First-principles data

## Sr6Y2Al4O15 (C2)
DFT (r2SCAN) results
bulk modulus B_0: 103 GPa

## AgSc5S8 (#216)
G0W0 with spin-orbit coupling results
calculated VBM–CBM gap: 2.84 eV

## Ga3BN4 (#8)
HSE06 with spin-orbit coupling where it matters, over all directions results
m_e*: 0.31 m_e

## CuNbO3F (#2)
DFT (r2SCAN) results
bulk modulus B_0: 108 GPa

## Ni8Si (#139)
DFT (r2SCAN) results
rms Fermi velocity: 3.83 10⁵ m/s
ω_p,a: 5.35 eV
plasma frequency along the b axis: 5.35 eV
ħω_p,c: 5.43 eV

## Hf2TcGa2 (#55)
DFT (r2SCAN) results
net spin moment: 0.00 μB/atom

## Ca2NiIn8 (#123), (001) facet
DFT (r2SCAN) results
remark: on the CaIn side of (001), S next to Ca, H to In
dissociative chemisorption energy of H2S with fragments on neighbouring sites at the r²SCAN level: -0.69 eV

## DyCd4 (#74)
DFT (r2SCAN) results
bulk modulus B_0: 61 GPa

## Ag2SiTe2Se (#36)
DFT (r2SCAN) results
ρ_calc: 5.63 g/cm3
formation energy ΔE_cp relative to the most competing phases: 62 meV per atom
cohesive energy E_c: 3.06 eV atom⁻¹

## AlS (R3m), (11-20) surface
DFT (r2SCAN) results
surface energy γ: 0.87 J m-2

## In7AlAs8 (F-43m), Na on In's site
the study of a defect (r2SCAN+rVV10, against HSE06's band edges) results
E_form (mid-gap Fermi level, growth conditions favoring the defect): 2.29 eV
formation energy of the defect on its preferred site (Fermi level at midgap, most favourable chemical potentials): 2.29 eV

## Cs24Pr7YSb16O48 (#164)
DFT (r2SCAN) results
ρ_calc: 5.20 g/cm3
formation energy ΔE_cp relative to the most competing phases: 0 meV per atom

## B2 MnNi, (110) facet
DFT (r2SCAN) results
non-dissociative CH4 adsorption energy with the r2SCAN functional: -0.06 eV

## Ni2V2O7 (nickel(II) pyrovanadate) (#12)
r2SCAN+U results
atomic volume: 11.8 Å³/atom
measured: Ni2V2O7 (P21/c): volume = 11.33 Å³/atom (diffraction)

## Sc3CO2 (#12), (10-1) facet
DFT (r2SCAN) results
E_vac − E_F: 1.71 eV

## Hf2B3 (#63), aluminum in an interstitial position
DFT (r2SCAN) results
remark: with one B atom pushed out of its site, with the framework broken
binding energy (BE) of one additional Al atom: -4.77 eV